According to PBE, Hf3W3Ga2 [R32] (+1% biaxial strain in the (0001) plane) has a cell volume per atom of 18.0 Å³/atom.
According to r²SCAN, Co₄TaZrSi₄ [#12] has a cell volume per atom of 12.9 Å³/atom.
According to PBE, AgTe₃ [#229] (+1.5% uniaxial strain along [111]) has a cell volume per atom of 29.1 Å³/atom. Measurements on unstrained AgTe3 (R3m) find a volume of 28.44 Å³/atom (diffraction).
According to PBE, ScCu₄In₃O₈ [#12] (+1.6% biaxial strain in the (001) plane) has a cell volume per atom of 14.1 Å³/atom.
At the PET-OMAD-S (machine-learned potential) level, YAlGa₂N₄ [#82] (+1.6% uniaxial strain along [001]) shows a cell volume per atom of 12.6 Å³/atom.
According to PBEsol, TaC [#194] has a cell volume per atom of 12.9 Å³/atom. When TaC (Fm-3m) is measured, the volume is 11.04 Å³/atom (diffraction).
At the PBEsol level, VNb2TaO8 [Cmm2] (-1.5% biaxial strain in the (001) plane) shows a cell volume per atom of 11.2 Å³/atom.
According to PBE, MnAlSn [#129] has a cell volume per atom of 17.6 Å³/atom.
According to GFN1-xTB (tight binding), Co₄NiSi₁₀ [#71] (at 4 GPa) has a cell volume per atom of 13.5 Å³/atom.
According to PBE, W₂Mo [#139] has a cell volume per atom of 15.9 Å³/atom.
According to PBE, Co2SnSi [Imm2] (-1% biaxial strain in the (100) plane) has a cell volume per atom of 14.7 Å³/atom.
According to LDA, GaAl₃B₂N₆ [#156] (at 12 GPa) has a cell volume per atom of 8.5 Å³/atom.
According to LDA, WO3 [P4/nmm] (-1% biaxial strain in the (001) plane) has a cell volume per atom of 13.5 Å³/atom. When unstrained WO3 (P4/nmm) is measured, the volume is 13.83 Å³/atom (diffraction).
According to PBEsol, HfNi6Ge3Si3 [P-6m2] (-2.25% biaxial strain in the (0001) plane) has a cell volume per atom of 12.2 Å³/atom.
At the PBE level, Al₄PAs₂Sb [#8] shows a cell volume per atom of 24.3 Å³/atom.
According to PBE, LiRu₂CuO₆ [#155] has a cell volume per atom of 10.2 Å³/atom.
According to MACE-MPA-0 (machine-learned potential), BiRuO₃ [#161] has a cell volume per atom of 12.8 Å³/atom.
At the PBE level, Hf₂CSn MAX phase [#194] shows a cell volume per atom of 17.5 Å³/atom.
According to GFN1-xTB (tight binding), Ga₅AlP₆ [#8] has a cell volume per atom of 22.3 Å³/atom.
According to PBE+D3, LiI [#225] has a cell volume per atom of 26.1 Å³/atom. Experiment gives it a volume of 27.00 Å³/atom (diffraction).
According to RPBE, safflorite (CoAs₂) [#58] has a cell volume per atom of 16.0 Å³/atom. Measurements on CoAs2 (P21/c) find a volume of 15.42 Å³/atom (diffraction).
At the PET-OMat-S (machine-learned potential) level, Cd₅MgS₅Se [#157] shows a cell volume per atom of 26.2 Å³/atom.
According to PBE, CaAgGe [#189] has a cell volume per atom of 21.9 Å³/atom.
According to PBE+D3(BJ), InS [R3m] has a cell volume per atom of 25.9 Å³/atom. In experiments on InS (Pnnm), the volume is 23.29 Å³/atom (diffraction).